First-principles data

PtNiSi in P42/mmc by GAM -> elastic stiffness c33 260.6 GPa, elastic stiffness c44 59.05 GPa, Poisson's ratio (Voigt–Reuss–Hill average) 0.377, polycrystalline longitudinal elastic wave velocity v$_l$ 4.760 km s⁻¹, polycrystalline transverse sound velocity 2.114 km s⁻¹, Debye temperature derived from elastic moduli 294.1 K
Ti$_6$InSn$_2$ in P$\bar{6}$2m, No. 189 by DFT (PBEsol) -> elastic stiffness c33 131.9 GPa, elastic stiffness c44 66.71 GPa, Poisson's ratio (Voigt–Reuss–Hill average) 0.336, polycrystalline longitudinal elastic wave velocity v$_l$ 5.229 km s⁻¹, polycrystalline transverse sound velocity 2.598 km s⁻¹, Debye temperature derived from elastic moduli 328.2 K
Zr2NS in P63/mmc by DFT (PBEsol) -> elastic stiffness c33 320.8 GPa, elastic stiffness c44 143.2 GPa, Poisson's ratio (Voigt–Reuss–Hill average) 0.256, polycrystalline longitudinal elastic wave velocity v$_l$ 7.151 km s⁻¹, polycrystalline transverse sound velocity 4.097 km s⁻¹, Debye temperature derived from elastic moduli 555.2 K
RbKNa$_2$Se$_2$ in P4mm, No. 99 by DFT (PBEsol) -> elastic stiffness c33 34.02 GPa, elastic stiffness c44 10.20 GPa, Poisson's ratio (Voigt–Reuss–Hill average) 0.275, polycrystalline longitudinal elastic wave velocity v$_l$ 3.444 km s⁻¹, polycrystalline transverse sound velocity 1.919 km s⁻¹, Debye temperature derived from elastic moduli 205.8 K
TiRu$_4$ in I4/m, No. 87 by DFT (PBEsol) -> elastic stiffness c33 407.0 GPa, elastic stiffness c44 141.9 GPa, orientationally averaged unscreened plasma frequency 5.356 eV, free-carrier plasma energy in the ab plane 5.098 eV, bare c-axis plasma frequency ω$_p$,c 5.838 eV, ⟨ρλ⟩ (orientational average) 6.469 10⁻¹⁶ Ω m²
WCu2Br6 in R-3 by rVV10 -> elastic stiffness c33 34.47 GPa, elastic stiffness c44 5.53 GPa, Poisson's ratio (Voigt–Reuss–Hill average) 0.332
MoSi$_5$C$_6$ in P3m1, No. 156 by DFT (PBEsol) -> elastic stiffness c33 510.4 GPa, elastic stiffness c44 117.1 GPa, Poisson's ratio (Voigt–Reuss–Hill average) 0.224, polycrystalline longitudinal elastic wave velocity v$_l$ 10.33 km s⁻¹, polycrystalline transverse sound velocity 6.158 km s⁻¹, Debye temperature derived from elastic moduli 920.6 K
Cd$_3$HgS$_2$Se$_2$ in R3m, No. 160 by DFT (PBEsol) -> elastic stiffness c33 88.28 GPa, elastic stiffness c44 13.57 GPa, Poisson's ratio (Voigt–Reuss–Hill average) 0.369, polycrystalline longitudinal elastic wave velocity v$_l$ 3.607 km s⁻¹, polycrystalline transverse sound velocity 1.643 km s⁻¹, Debye temperature derived from elastic moduli 184.8 K
Mo$_4$CoP in I422, No. 97 by DFT (PBEsol) -> elastic stiffness c33 394.0 GPa, elastic stiffness c44 133.9 GPa, orientationally averaged unscreened plasma frequency 2.895 eV, free-carrier plasma energy in the ab plane 2.891 eV, bare c-axis plasma frequency ω$_p$,c 2.904 eV, ⟨ρλ⟩ (orientational average) 15.54 10⁻¹⁶ Ω m²
Co$_2$VSi$_2$ in I4/mmm, No. 139 by hybrid DFT (HSE06) -> elastic stiffness c33 405.4 GPa, elastic stiffness c44 63.99 GPa, Poisson's ratio (Voigt–Reuss–Hill average) 0.313, polycrystalline longitudinal elastic wave velocity v$_l$ 7.303 km s⁻¹, polycrystalline transverse sound velocity 3.812 km s⁻¹, Debye temperature derived from elastic moduli 556.0 K
Mg2SnSiAs4 in I-4 by CAM-B3LYP -> elastic stiffness c33 86.29 GPa, elastic stiffness c44 46.67 GPa, Poisson's ratio (Voigt–Reuss–Hill average) 0.267, polycrystalline longitudinal elastic wave velocity v$_l$ 5.152 km s⁻¹, polycrystalline transverse sound velocity 2.907 km s⁻¹, Debye temperature derived from elastic moduli 327.6 K
magnesite (MgCO$_3$) in R$\bar{3}$c, No. 167, at 15 GPa by DFT (PBEsol) -> elastic stiffness c33 219.4 GPa, elastic stiffness c44 82.32 GPa, Poisson's ratio (Voigt–Reuss–Hill average) 0.292, polycrystalline longitudinal elastic wave velocity v$_l$ 9.429 km s⁻¹, polycrystalline transverse sound velocity 5.110 km s⁻¹, Debye temperature derived from elastic moduli 836.9 K; vs measured: MgCO3 (R-3c) at ambient pressure: C33 153.7 GPa (Brillouin spectroscopy), C44 59.7 GPa (Brillouin spectroscopy), Debye temperature 746.8 K (single crystal, 298 K, from elastic constants, Hill average from single-crystal elastic constants, ultrasonic pulse); MgCO3 (calcite type, R-3c) at ambient pressure: transverse speed of sound 4.751 km/s (298 K, Hill average of single-crystal stiffnesses, ultrasonic pulse); MgCO3 (magnesite, R-3c) at ambient pressure: Poisson's ratio 0.247, longitudinal speed of sound 8.2 km/s
CuZr$_3$N$_4$ in I4/mmm, No. 139 by DFT (PBEsol) -> elastic stiffness c33 365.8 GPa, elastic stiffness c44 115.6 GPa, Poisson's ratio (Voigt–Reuss–Hill average) 0.283, polycrystalline longitudinal elastic wave velocity v$_l$ 7.542 km s⁻¹, polycrystalline transverse sound velocity 4.152 km s⁻¹, Debye temperature derived from elastic moduli 610.7 K
Nb$_4$CuGaC$_2$ in P$\bar{6}$m2, No. 187 by DFT (PBEsol) -> elastic stiffness c33 288.1 GPa, elastic stiffness c44 110.6 GPa, Poisson's ratio (Voigt–Reuss–Hill average) 0.277, polycrystalline longitudinal elastic wave velocity v$_l$ 6.480 km s⁻¹, polycrystalline transverse sound velocity 3.600 km s⁻¹, Debye temperature derived from elastic moduli 496.3 K
BaBe$_2$N$_2$ in I4/mcm, No. 140 by DFT (r2SCAN) -> elastic stiffness c33 147.4 GPa, elastic stiffness c44 40.98 GPa, Poisson's ratio (Voigt–Reuss–Hill average) 0.246, polycrystalline longitudinal elastic wave velocity v$_l$ 6.499 km s⁻¹, polycrystalline transverse sound velocity 3.772 km s⁻¹, Debye temperature derived from elastic moduli 524.1 K
HfZrN2 in P-3m1 by DFT (PBEsol) -> elastic stiffness c33 554.4 GPa, elastic stiffness c44 134.1 GPa, Poisson's ratio (Voigt–Reuss–Hill average) 0.244, polycrystalline longitudinal elastic wave velocity v$_l$ 6.819 km s⁻¹, polycrystalline transverse sound velocity 3.967 km s⁻¹, Debye temperature derived from elastic moduli 578.8 K
Hf$_5$W in P4/mmm, No. 123 by hybrid DFT (HSE06) -> elastic stiffness c33 129.7 GPa, elastic stiffness c44 63.47 GPa, Poisson's ratio (Voigt–Reuss–Hill average) 0.306, polycrystalline longitudinal elastic wave velocity v$_l$ 3.574 km s⁻¹, polycrystalline transverse sound velocity 1.889 km s⁻¹, Debye temperature derived from elastic moduli 225.9 K
CsLiPdF$_6$ in P312, No. 149 by DFT (PBEsol) -> elastic stiffness c33 48.24 GPa, elastic stiffness c44 11.63 GPa, Poisson's ratio (Voigt–Reuss–Hill average) 0.312, polycrystalline longitudinal elastic wave velocity v$_l$ 3.215 km s⁻¹, polycrystalline transverse sound velocity 1.680 km s⁻¹, Debye temperature derived from elastic moduli 215.6 K
Ge$_2$S$_2$SeTe in P3m1, No. 156 by rVV10 -> elastic stiffness c33 41.00 GPa, elastic stiffness c44 3.64 GPa, Poisson's ratio (Voigt–Reuss–Hill average) 0.387
Sc$_2$NbAlC in P4/mmm, No. 123 by DFT (PBEsol) -> elastic stiffness c33 343.7 GPa, elastic stiffness c44 83.67 GPa, orientationally averaged unscreened plasma frequency 3.807 eV, free-carrier plasma energy in the ab plane 3.559 eV, bare c-axis plasma frequency ω$_p$,c 4.260 eV, ⟨ρλ⟩ (orientational average) 14.50 10⁻¹⁶ Ω m²
LiCuSc$_2$S$_4$ in I$\bar{4}$2m, No. 121 by HSE12 -> elastic stiffness c33 57.14 GPa, elastic stiffness c44 19.36 GPa, Poisson's ratio (Voigt–Reuss–Hill average) 0.371, polycrystalline longitudinal elastic wave velocity v$_l$ 5.156 km s⁻¹, polycrystalline transverse sound velocity 2.334 km s⁻¹, Debye temperature derived from elastic moduli 279.9 K
Y3Ag2In in P4/mmm by DFT (PBEsol) -> elastic stiffness c33 98.30 GPa, elastic stiffness c44 40.47 GPa, orientationally averaged unscreened plasma frequency 3.369 eV, free-carrier plasma energy in the ab plane 3.501 eV, bare c-axis plasma frequency ω$_p$,c 3.090 eV, ⟨ρλ⟩ (orientational average) 18.28 10⁻¹⁶ Ω m²
SrIrCoSi$_2$ in I$\bar{4}$m2, No. 119 by DFT (PBEsol) -> elastic stiffness c33 121.4 GPa, elastic stiffness c44 90.77 GPa, orientationally averaged unscreened plasma frequency 3.847 eV, free-carrier plasma energy in the ab plane 3.380 eV, bare c-axis plasma frequency ω$_p$,c 4.643 eV, ⟨ρλ⟩ (orientational average) 19.04 10⁻¹⁶ Ω m²
BaCu$_2$GaGe in I$\bar{4}$m2, No. 119 by DFT (PBEsol) -> elastic stiffness c33 81.14 GPa, elastic stiffness c44 44.54 GPa, orientationally averaged unscreened plasma frequency 5.058 eV, free-carrier plasma energy in the ab plane 5.698 eV, bare c-axis plasma frequency ω$_p$,c 3.436 eV, ⟨ρλ⟩ (orientational average) 12.64 10⁻¹⁶ Ω m²
HfCuGa in P$\bar{6}$m2, No. 187 by hybrid DFT (HSE06) -> elastic stiffness c33 212.8 GPa, elastic stiffness c44 104.8 GPa, Poisson's ratio (Voigt–Reuss–Hill average) 0.224, polycrystalline longitudinal elastic wave velocity v$_l$ 4.869 km s⁻¹, polycrystalline transverse sound velocity 2.905 km s⁻¹, Debye temperature derived from elastic moduli 377.3 K
SrAuSi in I-4m2 by DFT (PBEsol) -> elastic stiffness c33 132.1 GPa, elastic stiffness c44 27.06 GPa, orientationally averaged unscreened plasma frequency 3.096 eV, free-carrier plasma energy in the ab plane 2.912 eV, bare c-axis plasma frequency ω$_p$,c 3.435 eV, ⟨ρλ⟩ (orientational average) 22.53 10⁻¹⁶ Ω m²
Ta3Pd2 in I4/mmm by DFT (PBEsol) -> elastic stiffness c33 293.4 GPa, elastic stiffness c44 107.6 GPa, Poisson's ratio (Voigt–Reuss–Hill average) 0.351
BiSbAs2 in R3m by DFT-LDA -> elastic stiffness c33 47.69 GPa, elastic stiffness c44 9.19 GPa, Poisson's ratio (Voigt–Reuss–Hill average) 0.306
InGa$_3$P$_2$Sb$_2$ in P3m1, No. 156 by DFT (PBEsol) -> elastic stiffness c33 131.1 GPa, elastic stiffness c44 27.88 GPa, Poisson's ratio (Voigt–Reuss–Hill average) 0.270, theoretical Vickers hardness (H$_v$, empirical model) 4.963 GPa, polycrystalline longitudinal elastic wave velocity v$_l$ 4.518 km s⁻¹, polycrystalline transverse sound velocity 2.536 km s⁻¹
Ti$_2$Ta$_2$N$_3$ in I4/mmm, No. 139 by DFT (PBEsol) -> elastic stiffness c33 632.9 GPa, elastic stiffness c44 131.9 GPa, Poisson's ratio (Voigt–Reuss–Hill average) 0.266, polycrystalline longitudinal elastic wave velocity v$_l$ 6.891 km s⁻¹, polycrystalline transverse sound velocity 3.889 km s⁻¹, Debye temperature derived from elastic moduli 578.2 K
MgY2ScO in P4/mmm by DFT (PBEsol) -> elastic stiffness c33 117.0 GPa, elastic stiffness c44 61.72 GPa, Poisson's ratio (Voigt–Reuss–Hill average) 0.253, polycrystalline longitudinal elastic wave velocity v$_l$ 5.700 km s⁻¹, polycrystalline transverse sound velocity 3.279 km s⁻¹, Debye temperature derived from elastic moduli 397.0 K
Zr$_2$SnS$_3$Se$_3$ in P3m1, No. 156 by rVV10 -> elastic stiffness c33 40.40 GPa, elastic stiffness c44 10.53 GPa, Poisson's ratio (Voigt–Reuss–Hill average) 0.250